NH4MgF3 (space group I4/mcm) by r2SCAN => magnetic moment per atom 0.00 μB per atom
trigonal Pd$_3$Hf$_{25}$Ge$_{12}$ (space group P-31m) by r2SCAN => ΔH$_f$ -0.67 eV/atom
orthorhombic Zn$_3$Cs$_4$As$_2$S$_2$ (space group Cccm), start: r²SCAN by G0W0@r²SCAN => G0W0-corrected r2SCAN minimum direct band gap 2.70 eV, energy difference between the lowest direct and fundamental quasiparticle gaps (G₀W₀, r²SCAN starting point) 0.00 eV
TlO2 (space group I4/mmm) by r2SCAN => maximum atomic magnetic moment μ$_{max}$ 0.55 μB, absolute spin polarisation at the Fermi level 0.00 %
CaMgSi (space group Pnma) by r2SCAN => volume per atom 22.8 Å³ per atom; vs experimental value: volume = 22.93 Å³/atom (296 K, diffraction)
rooseveltite (BiAsO$_4$), (0 1 0)-oriented surface by r2SCAN => surface energy σ 0.51 J m-2
cubic TaTlO$_3$ (space group Pm-3m) by PBEsol => ΔH$_f$ -2.22 eV/atom
CsTi2W8Si20N40 (space group Pm) by r2SCAN => volume per atom 13.3 Å³ per atom
rhombohedral MgGeS$_2$ (space group R-3m) by r2SCAN => shear modulus G 47 GPa, modulus of elasticity 117 GPa
hexagonal AgBaP (space group P6$_3$/mmc) by r2SCAN => calculated density 5.84 g/cm³, formation energy ΔE$_{cp}$ relative to the most competing phases -64 meV per atom, atomization energy per atom 3.65 eV/atom
monoclinic Fe$_{16}$Rb$_4$GeAsTe$_{14}$ (0 0 1) (space group Cm), slab: large by r2SCAN => adsorption energy of COOH calculated with the r²SCAN functional -0.65 eV, adsorption energy of HCOO calculated with the r²SCAN functional -0.95 eV, E$_{ads}$(COOH) − E$_{ads}$(HCOO) (r2SCAN) 0.3 eV
orthorhombic CuSe by r2SCAN => ΔH$_f$ -0.19 eV/atom; vs experimental value: formation enthalpy = -36.8 kJ/mol (β, 298 K)
CsRb3MgBr6 (space group R-3c) by HSE06 => calculated min. direct gap 5.18 eV
monoclinic Mn$_5$MgO$_6$ (0 0 1) (space group P2$_1$) by r2SCAN (remark: on (001), next to Mn) => r2SCAN activation energy for CH$_4$ dissociation from the gas phase 1.55 eV, r2SCAN activation energy for dissociation of adsorbed CH$_4$ 1.73 eV, transition-state (TS) energy for CH$_4$ splitting at the r2SCAN level 1.55 eV, dissociative chemisorption energy of CH$_4$ with fragments on neighbouring sites at the r²SCAN level 1.20 eV
tetragonal Ca$_2$BeSeO$_4$F$_4$ (space group I-4m2), ion: Mn2+ by a hybrid's calculation of manganese's light (HSE06 ΔSCF on r²SCAN+U's structure, scaled to measurement) => emission energy E$_{em}$ of Mn²⁺ 2.58 eV
orthorhombic ThTl$_2$Te$_3$ (0 1 1) (space group Fddd) by r²SCAN+rVV10 => surface energy σ 0.44 J m-2